Computed values

MnZnO3 [R32], +1.5% biaxial strain in the (0001) plane | DFT (LDA) | computed band gap 1.05 eV
BaAl₂HfO₆ [P4/mmm, no. 123], at 5 GPa | DFT-PBE | volume 10.5 Å³ per atom
K₂Li₈TaNbO₁₀ [P1, no. 1] | DFT-r2SCAN | hole mass (harmonic mean over directions) 2.241 m_e
BaSc₂TiO₆ [R32, no. 155] | vdW-DF-C09 (remark: doubtful: it includes the strain energy of another functional's geometry) | formation energy -3.48 eV per atom
W₃CrO₁₂ [P4/mmm, no. 123], with the lattice vectors of W₃MoO₁₂ | DFT-PBEsol (remark: doubtful) | mean distance to the nearest neighbour 1.887 Å | mean distance from the Cr site to its 6 nearest neighbours 1.872 Å
2H-SiC [P63mc], started as wurtzite | GFN1-xTB (tight binding) | energy relative to the R3m structure 30.21 meV/atom
ZnSiN2 [R-3m], -1% biaxial strain in the (0001) plane | DFT-PBE | static dielectric constant 50.2
Ta₂AsP [Imm2, no. 44], +1.5% axial strain in the [100] direction | DFT-PBE | volume 16.9 Å³ per atom
Ba3Si6N2O12 [P-3], -2% uniaxial strain along [1-100] | DFT-r2SCAN | electron effective mass 0.51 electron masses
Cu2ZrP2 [P-3m1] | DFT-PBEsol | lattice constant a 3.781 Å | lattice constant c 6.096 Å | density 6.166 g/cm³ | mean distance to the nearest neighbour 2.356 Å | shortest distance from Zr to its first shell of neighbours 2.667 Å | longest distance from Zr to its first shell of neighbours 2.667 Å
Ca4Co2O7 [Cmce] | PBE+U | magnetic moment 0.00 μB per atom
InSb, -2% axial strain in the [110] direction | PBE+D3 | computed band gap 0.00 eV; vs experiment: unstrained InSb (zinc blende, F-43m): band gap = 0.24 eV